BaSrPBr [#160], neutral strontium vacancy, simulation box of 28 atoms; DFT-PBEsol; calculated widest gap near the Fermi level: 1.187 eV; calculated gap between filled and empty levels: 0.220 eV
Pb<sub>8</sub>S<sub>4</sub>Te<sub>3</sub>Se, two-dimensional structure; SevenNet-l3i5 (machine-learned potential); energy of mixing from Pb2SSe and Pb2STe as such sheets: -1.161 meV/atom
Sc6Si2C [Fm-3m], (111) surface, 5.0 Å film; DFT-r2SCAN; mean distance to the nearest neighbour: 2.372 Å; distance between the film's outermost nuclei: 2.649 Å; shortest distance between two atoms: 2.207 Å
V<sub>5</sub>P<sub>3</sub> [#193], neutral phosphorus-on-vanadium antisite (8-fold site), supercell of 32 atoms, under phosphorus-rich conditions; DFT (LDA) (remark: doubtful: it includes the strain energy of another functional's geometry); formation energy: 1.36 eV
Ba<sub>2</sub>CdTeO<sub>6</sub>(110) slab [#225], film thickness 8.8 Å; HISS+SOC; calculated smallest direct gap: 3.294 eV; vs observed: bulk Ba2CdTeO6 (I4/m): band gap 3.3 eV (powder, diffuse reflectance)
Sr<sub>5</sub>N<sub>2</sub>S<sub>2</sub> [#12]; PET-OMAD-S (machine-learned potential); formation energy: -1.28 eV/atom
Mn4GaAl5 [C2/m], (100) surface, 5.9 Å film; DFT-PBEsol; surface energy: 2.07 J/m2
Pt2Cu, (0001) film, about 13 Å thick, with Ni for the outermost Pt; HSE12s; density of states within about 0.2 eV of the Fermi level: 0.343 states/eV per atom; spin polarisation near the Fermi level: -1.62 %; largest spin moment on one atom: 1.022 μB
Al2O3 [P63/mmc], (10-10) surface, 10.5 Å film; DFT-PBEsol; ionization energy: 6.12 eV
γ-trititanium pentoxide [#15], silicon substituting for oxygen (site 1 of 3), 1-in-20 replacement; DFT-PBEsol; density of states within about 0.4 eV of the Fermi level: 0.609 states/eV per atom
Sc<sub>8</sub>GeAs<sub>5</sub> [#82], lutetium substituting for scandium (site 2 of 2), 1-in-16 replacement; DFT-r2SCAN; density of states within about 0.4 eV of the Fermi level: 0.854 states/eV per atom
Fe<sub>7</sub>Si [#139]; PBEsol+DMFT; largest lasting moment of a d shell in the paramagnet: 2.199 μB; largest instantaneous moment of a d shell: 2.518 μB
Mg<sub>6</sub>Pt<sub>2</sub>Ag(10-10) slab [#164], film thickness 15.9 Å; DFT-HSE06 (remark: doubtful: it includes the strain energy of another functional's geometry); surface energy: 1.02 J/m2
MgScPtAu [F-43m]; DFT-r2SCAN; density of states within about 0.2 eV of the Fermi level: 0.463 states/eV per atom; mean Fermi velocity: 8.417 10⁵ m/s
NbRh [#123]; r2SCAN+SOC; density of states within about 0.4 eV of the Fermi level: 0.846 states/eV per atom
Mg<sub>2</sub>Cd<sub>3</sub>S<sub>3</sub>Te<sub>2</sub> [#8], neutral tellurium vacancy (next to 1 Cd and 3 Mg), 30-atom cell, μ<sub>i</sub> = μ<sub>i</sub>(pure element); vdW-DF3-opt2 (remark: doubtful: it includes the strain energy of another functional's geometry); formation energy: 2.75 eV
ZrTa<sub>3</sub>C<sub>4</sub> [#12], tungsten substituting for tantalum (site 1 of 2), 8.33% W doping; DFT-r2SCAN; lattice constant a: 10.59 Å; lattice constant b: 3.190 Å; lattice constant c: 5.534 Å; mean distance from the doped site to its 6 nearest neighbours: 2.254 Å; change in volume per atom: -0.430 %
Nb2W2Mo [Fmm2], (010) surface, 9.0 Å film; BEEF-vdW; density of states within about 0.2 eV of the Fermi level: 0.806 states/eV per atom
La1 Rb1 S2 [No. 166], neutral La-site vacancy (VLa), 28-atom cell; DFT-r2SCAN; mean outward shift of the defect site's first shell of neighbours: 0.186 Å; largest shift of a host atom: 0.194 Å
Ga<sub>2</sub>NP(110) slab [#26], film thickness 12.1 Å; DFT-PBEsol; calculated smallest direct gap: 1.209 eV
PtPd<sub>3</sub>In<sub>4</sub> [#146], neutral palladium interstitial, simulation box of 32 atoms; AM05; density of states within about 0.4 eV of the Fermi level: 0.305 states/eV per atom
Ag<sub>2</sub>MoBr<sub>6</sub>, neutral molybdenum-on-silver antisite in a sheet, 36-atom cell, μ<sub>i</sub> = μ<sub>i</sub>(pure element); DFT-PBEsol; formation energy: -0.15 eV
MoCoPt<sub>14</sub> [#123], neutral platinum vacancy (site 5 of 5), 32-atom cell, μ<sub>i</sub> = μ<sub>i</sub>(pure element); DFT-PBEsol; formation energy: 1.44 eV
CoNi<sub>4</sub>(10-11) slab [#166], film thickness 8.5 Å; DFT-r2SCAN; surface energy: 2.56 J/m2
Sc2PAs [P4/mmm], neutral As-on-P antisite, 32-atom cell; DFT-r2SCAN; mean outward shift of the defect site's first shell of neighbours: 0.035 Å; largest shift of a host atom: 0.035 Å
FeNi<sub>5</sub>P [#123]; DFT-HSE06; calculated band gap: 0.00 eV
TaRu<sub>2</sub>In(110) slab [#225], film thickness 6.7 Å; PET-OMAD-S (machine-learned potential); surface energy: 2.20 J/m2
B<sub>6</sub>P (boron subphosphide) [#166]; DFT-PBEsol; static dielectric constant: 7.9
half-Heusler ScNiSb(110) slab [#216], film thickness 12.8 Å; DFT (LDA); ionization energy: 3.85 eV
MnPt<sub>2</sub>Se<sub>6</sub>, neutral selenium vacancy (next to 1 Mn and 2 Pt) in a sheet, simulation box of 27 atoms; DFT-PBEsol (remark: doubtful); net spin moment of the cell: 9 μB
Ni (nickel), (111) surface plane, film thickness 10.0 Å; PET-OMat-S (machine-learned potential); surface energy: 2.04 J/m2; vs observed: Ni (Fm-3m): mean surface energy 1.81 J/m² (solid at melting point)
Zr<sub>2</sub>Zn<sub>3</sub>Al<sub>2</sub>Sn [#22]; DFT (LDA) (remark: doubtful: it includes the strain energy of another functional's geometry); energy of mixing from Zr2Zn3Al3 and Zr2Zn3Sn3 in the Pmmm structure: -23.05 meV/atom